First-principles data

At the r²SCANh level, BiCdO2Cl (space group P21/m) shows a volume of 18.9 Å³ per atom. In the lab, BiCdO2Cl (P21/m) shows a volume of 18.65 Å³/atom (293 K, diffraction).